Calculated properties

InGa3Al2N6 in P3m1 was studied in PET-MAD-S 1.6 (machine-learned potential), where its average volume per atom equals 11.7 Å³ per atom.
bcc W was studied in DFT (LDA), where its K0 equals 343 GPa. As measured, W (Im-3m) has a bulk modulus of 311 GPa (293 K).
CuAsBr4 in C2/m (at 0.5 GPa) was studied in PBE+D3, where its average volume per atom equals 25.9 Å³ per atom.
Within MACE-MPA-0 (machine-learned potential), BaSrRu2O6 in Amm2 is found to have an average volume per atom of 13.2 Å³ per atom.
Within MACE-MPA-0 (machine-learned potential), wurtzite AlAs in P63mc (on the lattice of GaAs) is found to have an isotropic shear modulus μ (Hill approximation) of 34.55 GPa, an E_VRH of 90.93 GPa, a C11 of 129.7 GPa, a C12 of 62.72 GPa, a C13 of 50.01 GPa and a C33 of 156.2 GPa. Measurements on unstrained AlAs (F-43m) find a shear modulus of 44 GPa and a Young's modulus of 116 GPa.
A nanosheet of SnSe2 was studied in DFT-HSE06, where its electron affinity (EA) equals 5.01 eV.
Within SevenNet-0 (machine-learned potential), Ni5CuPtMn in #47 is found to have a K0 of 175 GPa.
Ge5Sn3 in P3m1 was studied in DFT-PBEsol (remark: doubtful), where its density of states N(E) averaged over approximately EF ± 0.2 eV equals 0.071 states/eV per atom.
Within DFT-PBE, MnSe2 in #205 ((001) in-plane biaxial strain of +3%) (remark: not the ground state) is found to have a net magnetic moment μ of 0.35 Bohr magnetons per atom. Experiment gives MnSe2 (P-3m1) a saturation moment per atom of 1.3 μB (monolayer, film, approximate, MBE-grown on GaSe-seeded GaAs).
ordered CsSn0.5Ge0.5I3 in #83 ([001] axis strained uniaxially by -2%) was studied in LAK (remark: doubtful: it includes the strain energy of another functional's geometry), where its E_strain equals 4.315 meV per atom.
BiAlO3 in #148 was studied in PBE+D3(BJ), where its a-axis lattice constant equals 5.029 angstrom, its average nearest-neighbor distance equals 1.947 angstrom, its distance from bismuth to the closest atom in its first coordination shell equals 2.100 angstrom and its largest Bi–ligand distance in the first coordination shell equals 2.100 angstrom.
Within DFT-PBEsol, Fe3Ge in #225 is found to have a density of states N(E) averaged over approximately EF ± 0.2 eV of 0.830 states/eV per atom, a mean magnitude of the group velocity on the Fermi surface of 2.946 10⁵ m/s, a near-EF spin polarization of -18.69 % and a largest single-site spin moment (m_max) of 2.566 μB. Experiment gives Fe3Ge (Pm-3m) an ordered moment of 2.2 μB (for Fe, magnetization and Mossbauer spectroscopy).
cubic CoLaO3 in #221 (P = 6 GPa) was studied in DFT-r2SCAN, where its net magnetic moment μ equals 0.27 Bohr magnetons per atom. Experiment gives CoLaO3 (phase not stated) a saturation moment per atom of 0.12 μB (10 K, tensile-strained epitaxial film on LSAT(110), magnetization curve).
Within PET-OMAD-S (machine-learned potential), ordered In0.5Ga0.5As in #156 is found to have a C44 of 25.16 GPa, a polycrystalline Poisson's ratio ν (Hill average) of 0.285, a calculated Vickers hardness (empirical relation) of 4.399 GPa, a polycrystalline longitudinal elastic wave velocity vl of 4.221 km s⁻¹, a shear sound speed (polycrystalline) of 2.314 km s⁻¹ and an elastic-constant Debye temperature TD of 260.9 K.
MgSiAs2O8 in #38 (+2% [010] uniaxial strain, lateral dimensions fixed) was studied in mBJ, where its conduction-band effective mass equals 0.51 m₀.
Within GFN1-xTB (tight binding), Ni4CoSi10 in #166 ([0001] axis strained uniaxially by -1%) is found to have an E_strain of 0.304 meV per atom and a uniaxial normal stress (compression negative) of -0.857 GPa.
Within MACE-MPA-0 (machine-learned potential), CoRu in #166 ([11-20]–[0001] shear strain: +1.12%) (remark: not the ground state) is found to have an E_strain of 0.665 meV per atom and a shear stress τ of 1.507 GPa.
Within DFT-r2SCAN, AlLuLa2O6 in #12 ([001] axis strained uniaxially by +0.8%) is found to have a conduction-band effective mass of 1.09 m₀.
GaAlP2 in R3m (on the lattice of GaAlAs2) was studied in SevenNet-0 (machine-learned potential), where its C44 equals 34.98 GPa, its polycrystalline Poisson's ratio ν (Hill average) equals 0.157, its polycrystalline longitudinal elastic wave velocity vl equals 5.690 km s⁻¹, its shear sound speed (polycrystalline) equals 3.631 km s⁻¹ and its elastic-constant Debye temperature TD equals 414.0 K.
A nanosheet of BiSbBr6 was studied in DFT-r2SCAN, where its theoretical smallest direct gap equals 2.973 eV.
SiSe2 in #122 was studied in PET-OMat-S (machine-learned potential), where its average volume per atom equals 27.8 Å³ per atom. In experiments on SiSe2 (Ibam), the volume is 28.25 Å³/atom (diffraction).
Within DFT-PBE, B2 NbRu in Pm-3m (remark: doubtful: it includes the strain energy of another functional's geometry) is found to have a heat of formation of -0.13 eV per atom.
Within DFT-PBEsol, HfSi3C4 in #156 (P = 1.5 GPa) is found to have a conduction-band effective mass of 0.42 m₀.
Within PBE+U, TiVO4 in Pmn21 (+1.5% biaxial strain in the (001) plane) is found to have a net magnetic moment μ of 0.17 Bohr magnetons per atom.
Within revPBE, V3Mn3Sn2 in P-6m2 (+1.6% biaxial strain in the (0001) plane) is found to have a net magnetic moment μ of 0.34 Bohr magnetons per atom.
TaTi3C4 in P-43m was studied in DFT (LDA), where its heat of formation equals -0.14 eV per atom.
Co12Mn5Ca2 in #166 was studied in DFT-PBE, where its average volume per atom equals 12.7 Å³ per atom.
Within rSCAN, InS in #12 (cell parameters taken from InSe) is found to have a conduction-band effective mass of 0.32 m₀. Experimentally, unstrained InS (orthorhombic, Pnnm) has an electron mass of 0.4 m_e.
Within MACE-MPA-0+D3(BJ) (machine-learned potential), AlGa2As3 in #115 (P-4m2-ordered, unlike-pair fraction 22%) is found to have a ΔE relative to the P-4m2 ordered structure (44% unlike pairs) of 0.355 meV per atom.
Within DFT-PBEsol, ordered PbSe0.5Te0.5 in #26 is found to have a largest Te–ligand distance in the first coordination shell of 3.238 angstrom.
L12 Ni3Ge was studied in DFT-PBEsol, where its mean magnitude of the group velocity on the Fermi surface equals 1.640 10⁵ m/s.
Pd2Co3Ge2Si3 in #65 was studied in DFT-PBEsol, where its largest Ge–ligand distance in the first coordination shell equals 2.624 angstrom.